DFT results

When Zr$_2$TiAu in No. 123 is calculated with HISS, the lowest q = 0 optical phonon frequency ν$_{opt}$ (minus sign if imaginary) is 92.64 cm⁻¹. Experimentally, ZrPd3 (P63/mmc) has a volume of 15.74 Å³/atom (diffraction). When ZrPd3 in I4/mmm is calculated with r2SCAN, the V/N is 16.1 Å³ per atom. When Hg2Tl4Cl3F in C222 is calculated with PBE0-1/3, the calculated E$_{gap}$ is 3.91 eV. When LuSc$_5$N$_6$ in No. 164 is calculated with LDA, the enthalpy of formation is -2.29 eV atom⁻¹. Experimentally, NbN (phase not stated) at ambient pressure has a band gap of 0 eV (a metal, no gap). When δ′-niobium(III) nitride in No. 194 (at 10 GPa) is calculated with HSE06, the calculated E$_{gap}$ is 0.00 eV. Experimentally, unstrained Mg2SiO4 (Fd-3m) has a volume of 9.36 Å³/atom (diffraction). We ran rigid-ion Morse (force field) on Mg2SiO4 in Fd-3m (-3% uniaxial strain along [111]) and found that its V/N is 9.5 Å³ per atom. When Mg$_3$Zn$_2$SeTe$_4$ in No. 160 is calculated with PBEsol, the calculated direct gap E$_g$,dir is 0.724 eV. When In2SbP in P-4m2 is calculated with TASK, the electron effective mass m* is 0.05 mₑ. We ran HSE06 on Ac$_4$SeS$_3$Te$_2$ in No. 8 and found that its V/N is 33.9 Å³ per atom. When NiIn2 in Fm-3m (+2% biaxial strain in the (001) plane) is calculated with BLYP, the electronic DOS in a window of about ±0.2 eV centered on the Fermi energy is 0.517 states/eV per atom, the mean Fermi speed is 8.417 10⁵ m/s, the E(ε) − E(0) is 5.142 meV/atom and the mean in-plane stress σ$_∥$ (positive = tensile) is 2.021 GPa. We ran HSE06 on LaMnAsO$_6$ in No. 149 (on the lattice of LaMnSbO6) and found that its lowest q = 0 optical phonon frequency ν$_{opt}$ (minus sign if imaginary) is 99.47 cm⁻¹. When Ti$_4$ZnCoN$_2$ in No. 38 is calculated with PBEsol, the electronic DOS in a window of about ±0.4 eV centered on the Fermi energy is 0.634 states/eV per atom and the frequency of the highest optical mode at Γ in the computed cell is 634.1 cm⁻¹. We ran PBEsol on PbCdSnTe3 in Imm2 and found that its electronic DOS in a window of about ±0.2 eV centered on the Fermi energy is 0.189 states/eV per atom. We ran optB86b-vdW on BaCuGaSn$_2$ in No. 107 and found that its enthalpy of formation is -0.48 eV atom⁻¹. We ran r2SCAN+rVV10 on W$_2$MoGeC$_4$ in No. 156 (-0.5% biaxial strain in the (11-20) plane) and found that its calculated E$_{gap}$ is 0.00 eV. We ran SCAN on NaAg3HfSe4 in P-43m and found that its enthalpy of formation is -0.77 eV atom⁻¹. In experiments on unstrained BAs (F-43m), the volume is 13.63 Å³/atom (diffraction). When cubic boron monoarsenide in No. 216 (+1.6% uniaxial strain along [110]) is calculated with HSE06, the V/N is 13.7 Å³ per atom. We ran r2SCAN on VPb$_2$I$_6$ in No. 12 and found that its calculated E$_{gap}$ is 1.89 eV. We ran PET-OMat-S (machine-learned potential) on Ti$_2$VSi$_3$ in No. 38 (at 12 GPa) (remark: without LO-TO splitting) and found that its highest phonon wavenumber at q = 0 (without LO–TO splitting) is 436 cm⁻¹. When unstrained Ca2InSbO6 (P21/c) is measured, the band gap is 4.5 eV (powder, diffuse reflectance). We ran r2SCAN on Ca$_2$InSbO$_6$ in No. 12 (+0.8% biaxial strain in the (100) plane) and found that its calculated direct gap E$_g$,dir is 3.039 eV. When MgZrF6 in Fm-3m is calculated with r2SCAN, the cell parameter a is 7.980 angstrom, the ρ is 3.000 g/cm³ and the ⟨d$_{NN}$⟩ is 1.982 angstrom. When ScNiC$_2$ in No. 129 is calculated with HSE06, the V/N is 10.1 Å³ per atom. We ran LDA on CaMg5N2Bi2 in I4/mmm and found that its K$_0$ is 80 GPa. We ran DSH on RbIF in No. 139 and found that its calculated E$_{gap}$ is 4.25 eV.